First-principles data

TiW<sub>2</sub>Al<sub>6</sub> (C222, No. 21), 6 GPa; HSE06; density of states within about 0.2 eV of the Fermi energy 0.486 states/eV per atom
Ta2Nb2C5 (Cm), -1.2% biaxial strain in the (001) plane; r2SCAN; density of states within about 0.2 eV of the Fermi energy 0.356 states/eV per atom; elastic strain energy 6.429 meV atom⁻¹; half-trace of the in-plane stress tensor (compression negative) -7.135 GPa
AgAl3P2Se2 (P-4m2); r2SCAN (remark: doubtful); directionally averaged hole effective mass (harmonic mean) 0.587 m0
AgAu<sub>2</sub>AsTe<sub>4</sub> (I-42m, No. 121); PET-MAD-S 1.6 (machine-learned potential); volume 31.2 Å3/atom
Hf<sub>2</sub>Pt<sub>2</sub>GaBi (P-4m2, No. 115); HSE06; calculated direct gap E<sub>g</sub>,dir 1.007 eV
InAl2As2Sb (Cm); r2SCAN; polycrystalline longitudinal sound velocity 4.888 km/s; transverse elastic wave velocity in the polycrystal 2.769 km/s; elastic Debye temperature θ<sub>D</sub> 306.9 K
HfS<sub>2</sub> (P6<sub>3</sub>/mmc, No. 194); r2SCAN+D3(BJ); E<sub>onset</sub> (α = 10 μm⁻¹) 1.718 eV; reflectivity at 589 nm 31.61 %; n at 589 nm 3.258; imaginary refractive index (589 nm) 0.961; n at 193 nm 2.523; imaginary refractive index (193 nm) 1.654; vs observed: HfS2 (P-3m1): refractive index = 2.49
CuNb<sub>2</sub>O<sub>6</sub> (C2/m, No. 12); r2SCAN (remark: not the ground state); volume 12.1 Å3/atom; vs observed: CuNb2O6 (Pbcn): volume = 11.26 Å³/atom (diffraction)
Li4CoSn2S7 (C2); PBEsol+SOC; highest spin magnetic moment among all atomic sites 2.260 μ_B; largest orbital moment magnitude on any atom 0.163 μ_B
ordered Sn<sub>0.25</sub>Si<sub>0.75</sub>O<sub>2</sub> (C2, No. 5), +3% equibiaxial strain in (001); r2SCAN; electron effective mass 0.75 m0
Sr<sub>2</sub>PtCu (P6<sub>3</sub>/mmc, No. 194), -3% equibiaxial strain in (0001); PBEsol; density of states within about 0.2 eV of the Fermi energy 0.697 states/eV per atom; elastic strain energy 19.36 meV atom⁻¹; half-trace of the in-plane stress tensor (compression negative) -3.528 GPa
Na<sub>4</sub>HgP<sub>2</sub> (R-3m, No. 166); PBEsol (remark: doubtful); mean electronic dielectric constant ε<sub>∞</sub> 6.082; mean long-wavelength refractive index 2.466